Simulation summary

formula; space group; system; functional; remark; result; expt.
MoMnTa8; P-1, #2; at a pressure of 10 GPa; DFT (PBEsol); -; average volume per atom 16.0 A^3/atom; -
Hg4S2SeTe; P-4m2, #115; -; DFT (r2SCAN); -; heat of formation -0.21 eV per atom; -
Zr3S5Te; P3m1; at 1.5 GPa; r²SCAN+D3(BJ); -; (V − V0)/V0 -4.115 %; -
Pt4CoFeTa2; Cmmm, #65; at the lattice parameters of Ta2FeCoNi4; DFT (PBEsol); -; theoretical energy band gap 0.00 eV; -
AlB3N4; P-4m2, #115; -; r²SCAN+D3(BJ); -; theoretical Eg (direct) 4.053 eV; -
VOCl2Br; C2/m; -; rVV10; doubtful; electron effective mass 2.24 m_e; -
Zr2Zn2Sn; Cmmm; -; PET-OMat-S (machine-learned potential); -; bulk modulus K 98 GPa; -
MgSiPSb; Cc, #9; -; DFT (PBEsol); -; electron effective mass 0.34 m_e; -
SnB2TiO6; R-3, #148; -; DFT (PBEsol); without LO-TO splitting; highest Γ-point phonon frequency 1209 cm⁻¹; -
NiRh2LiC; P4/mmm, #123; -; MACE-MPA-0 (machine-learned potential); -; "elastic stiffness constant C44 45.58 GPa; Voigt-Reuss-Hill Poisson ratio ν_VRH 0.312; polycrystalline P-wave velocity 5.563 km/s; vt (polycrystal) 2.906 km/s; Debye temperature ΘD from the average sound velocity 421.6 K"; -
ZnAg2SiSTe3; Cm, #8; -; PBEsol+U; -; theoretical Eg (direct) 0.267 eV; -
Sn2Zn; C2/m, #12; -; HISS; -; theoretical energy band gap 0.00 eV; -
Cu2AgBr4; I-4, #82; -; DFT (PBEsol); -; bulk modulus K 19 GPa; -
AgSbSe3; Cmcm; -; DFT (PBEsol); -; Debye temperature ΘD from the average sound velocity 172.5 K; -
PtTi2; C2/m, #12; -; hybrid DFT (HSE06); -; average volume per atom 15.7 A^3/atom; -
AuSi; Pnma, #62; -; TPSS; doubtful: it includes the strain energy of another functional's geometry; heat of formation 0.18 eV per atom; -
SnTiZr; P4/nmm, #129; -; DFT (r2SCAN); -; average volume per atom 21.0 A^3/atom; -
GeSi2; I-4m2; -; PET-MAD-S 1.6 (machine-learned potential); -; average volume per atom 21.0 A^3/atom; -
Nb2Ta2CN; P3m1, #156; ε_biax = +1% in the (11-20) plane; r²SCAN+SOC; -; "density of states within about 0.2 eV of the Fermi energy 0.387 states/eV per atom; energy difference ΔE with respect to the unstrained lattice 4.348 meV per atom; average in-plane normal stress (+ tensile, − compressive) 4.934 GPa"; -
SnAgBaNaTeS3; P1, #1; -; SCAN; doubtful: it includes the strain energy of another functional's geometry; mixing energy relative to NaBaAgSnS4 and NaBaAgSnTe4 in the I-4 structure 16.21 meV per atom; -
B3AlAsSb3; R3m, #160; -; vdW-DF-cx; doubtful: it includes the strain energy of another functional's geometry; heat of formation 0.37 eV per atom; -
MgLaPt2Al2; P-3m1; -; r²SCAN+SOC; -; density of states within about 0.2 eV of the Fermi energy 0.539 states/eV per atom; -
B2 ruthenium monoaluminide; -; ε_biax = -1% in the (110) plane; DFT (PBEsol); -; intrinsic resistivity at 300 K 6.3 μΩ·cm; unstrained RuAl (Pm-3m): resistivity = 14.3 μΩ cm (polycrystal, 300 K, van der Pauw)
VCo3Ga4; P4/mmm; -; DFT (r2SCAN); -; density of states within about 0.2 eV of the Fermi energy 0.513 states/eV per atom; -
zinc-blende GaN; F-43m; at 12 GPa; Tersoff (force field); -; average volume per atom 10.8 A^3/atom; GaN (P63mc) at ambient pressure: volume = 11.52 Å³/atom (diffraction)
Li3Cl2At; Imm2, #44; -; HISS; -; average volume per atom 24.7 A^3/atom; -
B19 MoRh; Pmma; -; PET-OMAD-S (machine-learned potential); -; heat of formation -0.22 eV per atom; -
ErFe2Si2; I4/mmm; +2% biaxial strain in the (001) plane; rev-vdW-DF2+U; -; "degree of spin polarisation around EF -47.08 %; max. atomic spin moment ms 2.350 Bohr magnetons"; -
AlIn3Sb4; R3m, #160; -; rMS-RPBEl; -; average volume per atom 34.3 A^3/atom; -
LiSrO2; P4/mmm, #123; at the lattice parameters of SrAgO2; DFT (r2SCAN); doubtful; "unscreened plasma frequency along c 1.098 eV; c-axis resistivity–mean free path product 56.46 10⁻¹⁶ Ω m²"; -
Lu5ScWO12; P1; -; DFT (PBEsol); -; Debye temperature ΘD from the average sound velocity 411.1 K; -
scandium sesquiselenide (Sc2Se3); R-3, #148; -; DFT (PBEsol); -; average volume per atom 23.7 A^3/atom; -